First-principles data

WNi4Al3 (I4/mmm) by PBEsol+DMFT => largest screened d-shell local moment in the paramagnetic phase 0.047 μB, largest instantaneous d-shell magnetic moment 0.989 μB, quasiparticle mass renormalization 1.164
Y6Co4NiPd (I4/mmm) by r2SCAN => magnetic moment per atom 0.19 μB per atom
Ga2B4As3Sb3 (P3m1), -1% biaxial strain in the (0001) plane by r2SCAN => a-axis lattice constant 3.716 angstrom, length of lattice vector c 18.61 angstrom, density ρ 5.764 g/cm^3, average nearest-neighbor distance ⟨d_NN⟩ 2.226 angstrom, minimum first-shell coordination distance d_min of B 2.069 angstrom, distance from B to its farthest first-shell neighbor 2.278 angstrom
Hg2Tl4Cl3F (C222) by PET-MAD-S 1.6 (machine-learned potential) => highest Γ-point phonon frequency of the simulation cell 193.8 cm^-1
Sn2SiC (Cm) by PBEsol (remark: doubtful: it relaxed to a cell whose proportions differ from the given one's by over 8%) => calculated VBM–CBM gap 0.00 eV
La3YO6 (P3m1) by MACE-MPA-0 (machine-learned potential) => min. optical phonon freq. at Γ (imag. as negative) 59.54 cm^-1
ZrTiO2 (P321) by r2SCAN-L => volume 11.7 Å³/atom
In2Sc3P3N2 (C2/m) by r2SCAN => volume 17.2 Å³/atom
CsZnSb (R3m) by PET-OMat-S (machine-learned potential) => volume 39.5 Å³/atom
Ca2OTe (P4/nmm) by LDA (remark: without LO-TO splitting) => highest phonon wavenumber at q = 0 (without LO–TO splitting) 437 cm^-1
ScAg3As2O8 (C2/m), +2% uniaxial strain along [010] by r2SCAN (remark: without LO-TO splitting) => highest phonon wavenumber at q = 0 (without LO–TO splitting) 849 cm^-1
Cu4SnGeS6 (Cm), +1% biaxial strain in the (100) plane by r2SCAN => volume 19.4 Å³/atom
Pb6CdSe7 (I4/mmm) by HSE06 => calculated direct gap E_g,dir 0.944 eV
LaFBr2 (P63/mmc), +1.5% uniaxial strain along [11-20], other dimensions held by HSE06+D3 (remark: without LO-TO splitting) => highest phonon wavenumber at q = 0 (without LO–TO splitting) 294 cm^-1
Cu6TaVS8 (P-4m2) by HSE06 => calculated VBM–CBM gap 2.21 eV
Pd5PtAg2 (P2/m) by r2SCAN => a-axis lattice constant 4.807 angstrom, lattice constant b 2.789 angstrom, length of lattice vector c 9.364 angstrom, density ρ 12.67 g/cm^3, average nearest-neighbor distance ⟨d_NN⟩ 2.778 angstrom, lattice angle β of the conventional cell 100.2 °
CuGaS2 (Cc) by PET-OMAD-S (machine-learned potential) => incompressibility 83 GPa; vs experiment: CuGaS2 (I-42d): bulk modulus 97 GPa
HfTaW4C4 (P2/m) by PET-OMat-S (machine-learned potential) => incompressibility 293 GPa
Li2H4O2BrI (Pmm2), uniaxial strain ∥ [001]: -0.5% by r2SCAN => distance from Li to its farthest first-shell neighbor 2.048 angstrom, average strain perpendicular to the loading direction 0.155 %
Ag2BiGaSe4 (I-4) by r2SCAN => volume 28.3 Å³/atom
Ru2IrCuAl2 (F222) by r2SCAN+SOC => volume 14.2 Å³/atom
GaAlPSb (Pmc21), on the lattice of GaAlAsSb by r2SCAN => average nearest-neighbor distance ⟨d_NN⟩ 2.493 angstrom, average distance from the P site to its 4 nearest neighbors 2.453 angstrom
SrMgAuGe2 (I-4m2) by HSE06 => volume 21.8 Å³/atom
RbKBr2F2 (Cmcm) by r2SCAN => average distance from Rb to its 5 nearest neighbors 2.800 angstrom
MgSbSe2I (C2/m), +0.8% uniaxial strain along [100] by HISS => calculated VBM–CBM gap 2.20 eV
BeCu2GeTe3Se (P1) by PBEsol => modulus of rigidity (Hill average) 30.02 GPa, Young's modulus (Voigt–Reuss–Hill average) 77.54 GPa, highest Γ-point phonon frequency of the simulation cell 467.2 cm^-1, mixing enthalpy with respect to I-4 BeCu2GeTe4 and I-4 BeCu2GeSe4 10.41 meV atom⁻¹, Poisson's ratio ν_H in the Hill approximation 0.292, longitudinal sound speed in the polycrystalline material 4.164 km s⁻¹
Ca2MnSeO6 (I4/m) by PBEsol (remark: not the ground state) => calculated VBM–CBM gap 0.39 eV
PdAuIn2 (P-3m1), +1.5% (0001) biaxial strain by LDA => min. optical phonon freq. at Γ (imag. as negative) 97.71 cm^-1
Sr3Ga3Ge2SbO14 (P321), +3% biaxial strain in the (0001) plane, other dimensions held by G0W0+BSE => RI at 589 nm (incl. excitons) 1.854
NaIn2I3 (Immm), -4.5% (010) biaxial strain, out-of-plane dimension fixed by SCAN+rVV10 => energy relative to the unstrained structure 28.35 meV atom⁻¹, average in-plane stress (tensile positive) -3.054 GPa
B2AsSb (P-4m2), [100], [001] shear strain component = +3% by LDA => calculated direct gap E_g,dir 0.872 eV
Sr4Ag2N (I4/mmm) by PET-OMat-S (machine-learned potential) (remark: without LO-TO splitting) => highest phonon wavenumber at q = 0 (without LO–TO splitting) 263 cm^-1